Computed values

Fe2Pd3Pt2Ni (Amm2, No. 38) was studied in EAM (force field), where its shear modulus (Hill average) equals 57.35 GPa, its Young's modulus (Hill average) equals 156.3 GPa, its Poisson's ratio (Hill average) equals 0.363, its longitudinal speed of sound in a polycrystal equals 4.428 km/s, its transverse speed of sound in a polycrystal equals 2.056 km/s and its elastic Debye temperature equals 289.8 K. Measurements on UPdAs2 (P4/nmm) find an ordered moment of 1.69 μB (for U, at 8.7 K, by neutron diffraction). Within r2SCAN, UPdAs2 (P4/nmm) is found to have a density of states within about 0.2 eV of the Fermi level of 0.750 states/eV per atom, a spin polarisation near the Fermi level of 59.03 % and a largest spin moment on one atom of 1.724 μB. Within HSE06+BSE, Tl2SeCl4Br2 (I4/mmm, No. 139) ((001) biaxial strain, ε = +3%) is found to have a binding energy of the lowest direct exciton of 0.898 eV. CaZn (Cmcm, No. 63) (+2.4% shear, axes [100] and [010]) was studied in r2SCAN, where its mean distance to the nearest neighbour equals 2.844 Å, its shortest distance from Ca to its first shell of neighbours equals 3.088 Å and its longest distance from Ca to its first shell of neighbours equals 3.294 Å. Within PBEsol, BaYSe2H (P4/mmm) is found to have a bulk modulus of 52 GPa. Measurements on unstrained CsLaCdTe3 (Cmcm) find a volume of 39.28 Å³/atom (293 K, diffraction). Within PBEsol, CsLaCdTe3 (Cmcm) (-0.75% uniaxial strain along [100]) is found to have a volume of 38 Å³ per atom. Within PBEsol, Hf5Fe4Ga (P4/mmm) is found to have a bulk modulus of 167 GPa. Ta2Al3 (I4/mmm, No. 139) was studied in PBEsol, where its density of states within about 0.2 eV of the Fermi level equals 0.760 states/eV per atom. UCo4Sn (F-43m) (+1% uniaxial strain along [111]) was studied in PET-OMat-S (machine-learned potential), where its volume equals 14 Å³ per atom. Within PET-MAD-S 1.6 (machine-learned potential), Cs2SnClBr5 (I4mm, No. 107) is found to have an elastic constant C44 of 8.10 GPa, a Poisson's ratio (Hill average) of 0.261, a longitudinal speed of sound in a polycrystal of 2.168 km/s, a transverse speed of sound in a polycrystal of 1.232 km/s and an elastic Debye temperature of 123.7 K. Within r2SCAN, KBrF2 (R-3m, No. 166) is found to have a mean electron effective mass of 1.08 electron masses. FeMnCo2Pt8 (P-31m, No. 162) was studied in PBEsol, where its density of states within about 0.4 eV of the Fermi level equals 1.052 states/eV per atom, its spin polarisation near the Fermi level equals -20.12 % and its largest spin moment on one atom equals 3.399 μB. Experimentally, C10H6N4O4 (Fmmm) has a = 6.117, b = 8.97, c = 17.25 Å (293 K, diffraction, on the paper's own axes). C10H6N4O4 (Fmmm) was studied in r²SCAN+D3(BJ) (remark: doubtful), where its lattice constant a equals 5.904 Å. C26H18N4Ni (Cmc21, No. 36) (under an applied pressure of 4.5 GPa) was studied in HSE06, where its calculated smallest direct gap equals 1.856 eV and its hole mass (harmonic mean over directions) equals 1.357 m_e. InGa2B2Bi5 (R3m, No. 160) was studied in SCAN, where its calculated band gap equals 0.0 eV. Within r2SCAN, Hf6CN2 (P-31m, No. 162) ((10-10) biaxial strain, ε = -0.5%) is found to have a density of states within about 0.2 eV of the Fermi level of 0.772 states/eV per atom, an energy relative to the unstrained cell of 1.010 meV/atom and a mean in-plane stress, positive in tension of -2.062 GPa. Within HSE06, Sn2GeTe6 (R-3, No. 148) is found to have a calculated band gap of 0.0 eV. As measured, TiPt3 (Pm-3m) has a volume of 14.80 Å³/atom (diffraction). Within r2SCAN, Cu3Au-type TiPt3 is found to have a volume of 15 Å³ per atom. Zn2HgSe2Te (Cm, No. 8) was studied in QSGW, where its calculated band gap equals 1.8 eV. Experimentally, LaPO4 (P21/c) has an optical gap of 8.0 eV (host exciton creation energy near 10 K). Within HSE06, LaPO4 (I41/a, No. 88) is found to have a calculated band gap of 6.9 eV. Within PBEsol, Ba2CoAuN2 (Pmmm, No. 47) (same cell size and shape as Ba2CoCuN2) is found to have a density of states within about 0.4 eV of the Fermi level of 0.446 states/eV per atom and a largest spin moment on one atom of 0.523 μB. Within vdW-DF-cx, FePt2Co (Pmmm, No. 47) is found to have a net magnetic moment of 1.4 μB per atom. Ni4RhAl5 (P4/mmm, No. 123) was studied in MS-PBEl, where its calculated band gap equals 0.0 eV. In2TeSe (P-6m2) (P-6m2 order with 0% unlike pairs) was studied in r²SCAN+D3(BJ), where its formation energy equals -0.5 eV per atom. Within r2SCAN, Cu2CdSiTe4 (Aem2, No. 39) is found to have a formation energy of -0.2 eV per atom. Within r2SCAN, Sr2BiI (R-3m, No. 166) is found to have an elastic constant C13 of 13.76 GPa, an elastic constant C33 of 30.99 GPa, an elastic constant C44 of 13.32 GPa, a Poisson's ratio (Hill average) of 0.249, a longitudinal speed of sound in a polycrystal of 2.811 km/s and a transverse speed of sound in a polycrystal of 1.624 km/s. Within PBEsol, Ti6C3N2 (C2/m) (-2% biaxial strain in the (010) plane) is found to have a density of states within about 0.4 eV of the Fermi level of 0.341 states/eV per atom, an energy relative to the unstrained cell of 14.17 meV/atom and a mean in-plane stress, positive in tension of -10.91 GPa. LiSiNO (Pmmn, No. 59) was studied in WC (remark: doubtful: it includes the strain energy of another functional's geometry), where its formation energy equals -1.7 eV per atom. IrPt5 (C2/m) was studied in OFR2, where its density of states within about 0.2 eV of the Fermi level equals 1.585 states/eV per atom. AgCuHgGeTe4 (P1, No. 1) was studied in PET-OMat-S (machine-learned potential), where its transverse speed of sound in a polycrystal equals 1.310 km/s and its elastic Debye temperature equals 139.3 K. Within MACE-MPA-0 (machine-learned potential), Au5Si3 (P4/mmm, No. 123) is found to have a lowest optical phonon at the zone centre (negative if imaginary) of -111.3 cm⁻¹. ordered In0.4Ga0.6P (Cm, No. 8) (uniaxial strain ε = -1.2% along [010]) was studied in GFN1-xTB (tight binding), where its energy relative to the unstrained cell equals 1.010 meV/atom and its uniaxial stress, positive in tension equals -1.147 GPa.